r2SCAN run on K₂PuF₆ (Immm, no. 71) finished: energy of formation = -3.60 eV per atom
r2SCAN run on Li4Tb3BiS8 (R-3m) finished: electron density of states mass = 0.95 m_e, effective density of conduction states at 300 K = 2.3e+19 per cm³, distance to the next conduction band = 0.00 eV, hole mass = 0.73 m_e, hole density of states mass = 2.1 m_e, effective density of valence states at 300 K = 7.6e+19 per cm³
r2SCAN run on Sc3RhAl3Ge2 (P-62m) finished: reflectance (450 nm) = 50 %, reflectance (550 nm) = 48 %, reflectance (633 nm) = 49 %, reflectance (650 nm) = 49 %
r²SCAN + SOC run on ZnIr₂Se₄ (Fd3̄m, no. 227) finished: valence spin splitting = 0.00 meV, valence spin splitting coefficient α = 0.00 eV Å, conduction spin splitting = 0.00 meV, conduction spin splitting coefficient α = 0.00 eV Å
r²SCAN+rVV10 run on Sr2PtGa (R3m) finished: colour CIELAB (L*) = 76, colour CIELAB (a*) = 6, colour CIELAB (b*) = 0.00, colour CIELAB (C*) = 6
r2SCAN run on Hf₃Cu₂Zn₃ (P6̄2m, no. 189) finished: wavelength (dip in reflectance) = 510 nm, reflectance (dip in reflectance) = 50 %
r2SCAN run on TaTeO5 (P1) finished: electrons per atom (filled shells, Ta 5d) = 2.3, band centre from the valence band top (filled shells, Ta 5d) = -4.26 eV, electrons per atom (filled shells, Te 5s) = 1.1, band centre from the valence band top (filled shells, Te 5s) = -8.77 eV, electrons per atom (filled shells, Te 5p) = 1.5, band centre from the valence band top (filled shells, Te 5p) = -5.65 eV
HSE06 run on C₁₄H₈I₂N₄ (P2₁/c, no. 14) finished: computed least direct gap = 3.12 eV, computed band gap with spin-orbit coupling = 2.85 eV, computed least direct gap with spin-orbit coupling = 2.85 eV
r²SCAN+rVV10 shifted to the HSE06 gap run on C₁₂H₉Ag₃As₂N₂O₁₂ (P1̄, no. 2) finished: refractive index at 589 nm (nearly perpendicular to the bc plane) = 1.71, refractive index at 589 nm (at 34° from c) = 2.07, refractive index at 589 nm (at 23° from b) = 2.15
r2SCAN run on Pr₂Cu₂Cd (C2/m, no. 12) finished: states at the Fermi level per eV per atom of its element (Pr 5d) = 1.37, states at the Fermi level per eV per atom of its element (Cu 3d) = 0.067, states at the Fermi level per eV per atom of its element (Cd 4d) = 0.014
r2SCAN run on CsSb(AsO₄)₂ (P3̄, no. 147) finished: energy above hull = 0.0 meV/atom, cohesive energy = 4.18 eV/atom, density = 4.33 g/cm³, formation energy with spin-orbit coupling = -1.533 eV/atom
r²SCAN+rVV10 run on C₆H₁₈Cl₂O₆P₂Pd (Cc, no. 9) finished: volume = 10.2 Å³ per atom [experiment: volume = 10.82 Å³/atom (125 K, diffraction)]